Computed values

## zinc-blende MgO
BLYP results
atomic volume: 12.4 Å3/atom
measured: MgO (Fm-3m): volume 9.35 Å³/atom (300 K, diffraction)

## tetragonal Rh2Ru4TaW in P4/mmm, #123
PET-OMat-S (machine-learned potential) results
atomic volume: 14.6 Å3/atom

## rhombohedral Bi2K4Zn in R-3m, #166
r2SCAN meta-GGA results
atomic volume: 44.8 Å3/atom
measured: Bi2K4Zn (C2221): volume 40.82 Å³/atom (293 K, diffraction)

## hexagonal PbTe in P63/mmc, #194, -1.2% (11-20) biaxial strain
GFN1-xTB (tight binding) results
atomic volume: 30.0 Å3/atom
measured: unstrained PbTe (Fm-3m): volume 33.90 Å³/atom (diffraction)